[r2SCAN] HfTiO4 in Pmc21, -0.75% biaxial strain in the (100) plane: static dielectric constant = 17; vs lab value: unstrained HfTiO4 (alloy, Pbcn): static permittivity 33 (293 K, dielectric measurement at 1 kHz)
[PBEsol] MgSiO3 in R32: static dielectric constant = 10; vs lab value: MgSiO3 (phase not stated): static permittivity 6 (ceramic, at 1 MHz)
[PBE] β-germanium nitride in P63/m, hexagonal, started as P63/m: static dielectric constant = 10; vs lab value: Ge3N4 (phase not stated): static permittivity 6.5 (film)
[PBE] InAl2PAs2 in Imm2: static dielectric constant = 13
[PBE] ZnAl2O4 spinel in Fd-3m, +1.5% biaxial strain in the (001) plane: static dielectric constant = 10; vs lab value: unstrained ZnAl2O4 (spinel, Fd-3m): static permittivity 8.71 (microwave frequency, transparent SPS ceramic)
[LDA] monoclinic hafnium oxide: static dielectric constant = 17; vs lab value: static permittivity 17 (monoclinic)
[r2SCAN] InGa2Al3N6 in P3m1, trigonal: static dielectric constant = 9
[PBEsol] Al2PAs in R3m, rhombohedral, -0.5% uniaxial strain along [0001]: static dielectric constant = 11